When zinc-blende ZnS (space group F-43m) (-1.2% biaxial strain in the (001) plane) is calculated with PBE, the lowest optical phonon at the zone centre (negative if imaginary) is 268.0 cm⁻¹.
We ran PBEsol on GeTi5C5Sn (space group Cm) and found that its density of states within about 0.4 eV of the Fermi level is 0.365 states/eV per atom.
When Cu4CoNiSn2 (space group Amm2) (-2.4% uniaxial strain along [001]) is calculated with LDA, the density of states within about 0.2 eV of the Fermi level is 0.567 states/eV per atom, the energy relative to the unstrained cell is 3.606 meV/atom and the uniaxial stress, positive in tension is -3.822 GPa.
We ran PBEsol on Au5CuSn2 (space group Pmm2) and found that its formation energy is -0.1 eV/atom.
When ReMnAl2Pb2 (space group P-4m2) (on the lattice of ReMnAl2Sn2) is calculated with PBEsol, the density of states within about 0.2 eV of the Fermi level is 0.362 states/eV per atom, the spin polarisation near the Fermi level is -35.23 % and the largest spin moment on one atom is 2.658 μB.
We ran PBE on Fe3PtB4 (space group Imm2) and found that its density of states within about 0.2 eV of the Fermi level is 0.537 states/eV per atom, its spin polarisation near the Fermi level is -61.22 % and its largest spin moment on one atom is 1.450 μB.
In experiments on Ca2N (R-3m) at ambient pressure, a = 3.62 Å. We ran PBE on dicalcium nitride (Ca2N) (space group R-3m) (at 1.5 GPa) and found that its lattice constant a is 3.574 Å, its lattice constant c is 18.82 Å, its density is 2.254 g/cm³, its mean distance to the nearest neighbour is 2.414 Å, its shortest distance from Ca to its first shell of neighbours is 2.414 Å and its longest distance from Ca to its first shell of neighbours is 2.414 Å.
We ran PBE on TaFePt (space group P-62m) and found that its lattice constant a is 7.569 Å and its lattice constant c is 2.750 Å.
When zircon gadolinium vanadate is calculated with HSE06, the theoretical band gap is 4.3 eV.
When cristobalite-like germanium diselenide (space group I-42d) (-0.8% uniaxial strain along [100]) is calculated with PBEsol, the volume is 27 Å³/atom.
We ran PBEsol on NbMoN2 (space group P4/mmm) and found that its density of states within about 0.2 eV of the Fermi level is 0.623 states/eV per atom and its mean Fermi velocity is 5.375 10⁵ m/s.
We ran AM05 on HfWMo2N4 (space group C2/m) (+3% biaxial strain in the (001) plane, other dimensions held) and found that its density of states within about 0.2 eV of the Fermi level is 0.379 states/eV per atom.
We ran r²SCAN on BaSr2Cr3O9 (space group P1) and found that its net magnetic moment is 0.4 μB/atom.
When Bi4O4Cl3Br (space group Amm2) (-3% biaxial strain in the (001) plane) is calculated with PBE+D3(BJ), the volume is 19 Å³/atom.
We ran PBE on PdAg (space group P-6m2) (on the lattice of AuAg) and found that its density of states at the Fermi level is 0.571 states/eV per atom and its mean Fermi velocity is 5.559 10⁵ m/s.
We ran PBEsol on NiVAs2 (space group Pmn21) (+1.6% uniaxial strain along [100], other dimensions held) and found that its density of states within about 0.2 eV of the Fermi level is 0.625 states/eV per atom, its spin polarisation near the Fermi level is -35.59 %, its largest spin moment on one atom is 0.810 μB, its energy relative to the unstrained cell is 1.664 meV/atom and its uniaxial stress, positive in tension is 2.604 GPa.
We ran LDA on a sheet of Sn3WS4Se4 (remark: doubtful) and found that its work function is 5.6 eV.
We ran PBE on GaAl3PAs3 (space group Cm) (-0.8% uniaxial strain along [010]) and found that its lattice constant a is 13.32 Å, its lattice constant b is 3.986 Å, its lattice constant c is 6.968 Å, its density is 3.703 g/cm³, its mean distance to the nearest neighbour is 2.432 Å and its shortest distance from P to its first shell of neighbours is 2.392 Å.
When Rb2CuInF6 (space group Fm-3m) is calculated with PET-OMat-S (machine-learned potential), the volume is 17 Å³/atom.
We ran rev-vdW-DF2 on Sc2Sb2Se3Te3 (space group Cm) and found that its volume is 29 Å³/atom.
When Fe2CoNi (space group Cmmm) is calculated with PBEsol, the net magnetic moment is 1.8 μB/atom.
In experiments on Ni0.75Pd0.25 (alloy, Fm-3m), the saturation moment per atom is 0.59 μB. We ran PBE on PdNi3 (space group Cmmm) and found that its net magnetic moment is 0.6 μB/atom.
When AgCu3OS (space group R3m) is calculated with MACE-MPA-0 (machine-learned potential) (remark: doubtful: it relaxed to a cell whose proportions differ from the given one's by over 8%), the shear modulus (Hill average) is 3.51 GPa, the Young's modulus (Hill average) is 10.27 GPa, the elastic constant C11 is 51.61 GPa, the elastic constant C12 is 45.00 GPa, the elastic constant C13 is 62.98 GPa and the elastic constant C33 is 89.87 GPa.
We ran PBE on WAl4 (space group I4/m) (+2.4% biaxial strain in the (100) plane, other dimensions held) and found that its mean distance to the nearest neighbour is 2.702 Å, its shortest distance from Al to its first shell of neighbours is 2.664 Å and its longest distance from Al to its first shell of neighbours is 3.121 Å.
We ran r²SCAN on a sheet of CoNbS4 (+1.5% uniaxial strain along a shortest lattice vector) and found that its ionization energy is 5.6 eV.
We ran WC on zinc-blende aluminum antimonide and found that its energy relative to the rocksalt structure is -152.2 meV/atom.
When Sr2TiSnO6 (space group P4/mmm) (on the lattice of Ba2TiSnO6) is calculated with PBE, the theoretical band gap is 1.8 eV.
We ran revTPSS on TiSiGe (space group C2/m) (+1.2% biaxial strain in the (001) plane) (remark: doubtful: the result may have an error that comes from the set-up or the analysis) and found that its volume is 15 Å³/atom.
When SrAl2Te4 (space group I422) is calculated with PBEsol, the lowest optical phonon at the zone centre (negative if imaginary) is 36.10 cm⁻¹.
When Mo3Al (space group Immm) (+4.5% shear strain between [010] and [001]) is calculated with PBE, the density of states within about 0.2 eV of the Fermi level is 0.775 states/eV per atom, the mean Fermi velocity is 3.650 10⁵ m/s, the energy relative to the unstrained cell is 6.748 meV/atom and the shear stress is 3.047 GPa.
Measurements on PbCl2 (orthorhombic, Pnma) find a band gap of 4.86 eV (5 K, from n=1 and n=2 excitons, assumed hydrogenic, exciton series). We ran GW (G0W0 from PBE) on lead chloride (PbCl2) (space group P63mc) and found that its theoretical smallest direct gap is 4.720 eV.
We ran r²SCAN on Sn2Ge3S2Te3 (space group Cm) and found that its volume is 27 Å³/atom.